DFT results

crystal  space group  system  measured  theory  remark  result
ZnSeO3  Pbca  -  a = 6.225, b = 11.976, c = 7.188 Å (diffraction, on the paper's own axes)  rev-vdW-DF2  -  lattice constant a 6.249 Å; lattice constant b 12.068 Å; lattice constant c 7.180 Å
tugarinovite (MoO2)  -  -  formation enthalpy -589 kJ/mol (monoclinic)  r²SCAN  -  energy of formation -2.1 eV/atom
monoclinic O2Zr  P21/c, No. 14  -  -  rVV10  -  elastic constant C33 240 GPa; elastic constant C44 77.1 GPa; elastic constant C66 117 GPa
GeO3Sr  Pm-3m, No. 221  -  -  MS2  -  elastic constant C33 311 GPa; elastic constant C44 159 GPa; elastic constant C66 159 GPa
Pd3Pb  Pm-3m  -  a = 4.02 Å (synthetic)  rVV10  -  lattice constant a 4.151 Å
Cr2Se4Zn  Fd-3m, No. 227  -  -  r²SCAN+rVV10  -  cohesive energy 3.72 eV per atom
PbFCl-type ClFSr  -  -  bulk modulus 53.7 GPa  vdW-DF2  -  bulk modulus 50 GPa
rocksalt OV  -  -  Debye temperature 614 K  PBE0  -  Debye temperature 663 K
demicheleite-(I) (BiSI)  Pnma  -  smallest direct gap 1.63 eV (room-temperature photoluminescence peak)  B3LYP  it relaxed far from the starting structure  calculated least direct gap 3.11 eV
NbSe3  P21/m  -  -  r²SCAN  -  elastic constant C33 73.0 GPa; elastic constant C44 30.7 GPa; elastic constant C66 11.5 GPa
Cr2MgO4  Fd-3m, No. 227  -  a = 8.329 Å (cubic spinel, 57.1 K, synchrotron X-ray powder diffraction)  DFT-LDA  -  lattice constant a 8.191 Å
vulcanite CuTe  Pmmn  -  a = 3.15 Å (powder X-ray diffraction, on the paper's own axes)  vdW-DF2  -  lattice constant a 3.519 Å; lattice constant b 4.138 Å; lattice constant c 7.450 Å
C15 Cr2Nb  Fd-3m, No. 227  -  a = 6.95 Å (MgCu2 type)  BEEF-vdW  -  lattice constant a 6.957 Å
rocksalt NNd  -  -  volume 17.08 Å³/atom (diffraction)  r²SCAN+D3  -  volume 17 Å³/atom
pyrochlore La2Hf2O7  Fd-3m  -  -  r²SCAN, harmonic  -  highest phonon at Γ with LO-TO splitting 756 cm⁻¹
Ag3O4V  C2/c, No. 15  -  -  vdW-DF3-opt2  -  calculated least direct gap 1.14 eV
bixbyite-type S3Tm2  -  r²SCAN-relaxed geometry  -  B3LYP  4f levels left out  calculated least direct gap 3.62 eV
baryte (BaO4S)  -  -  -  LAK  -  calculated least direct gap 6.97 eV
B6ClK3O10  R3m, No. 160  r²SCAN-relaxed geometry  -  HSE  -  calculated band gap 6.9 eV
A15 V3Ga  Pm-3n  -  -  vdW-DF2  -  net moment 0.0 μB/atom
cubic perovskite BaIrO3  -  -  BaIrO3 (3C): Debye temperature 335 K (calorimetric, low-temperature specific heat)  optB86b-vdW  -  longitudinal speed of sound 5.31 km/s; transverse speed of sound 2.71 km/s; Debye temperature 383 K
tetragonal BiOI  P4/nmm  -  -  BLYP  it relaxed far from the starting structure; without LO-TO splitting  top optical phonon 434 cm-1
BKO2  R-3c, No. 167  -  a = 12.79, c = 7.33 Å  BEEF-vdW  -  lattice constant a 12.984 Å; lattice constant c 7.523 Å
Co2Na7O6  C2/c, No. 15  -  -  PBE+U  -  lattice constant a 14.699 Å; lattice constant b 5.826 Å; lattice constant c 10.686 Å; cell angle β 105.19 degrees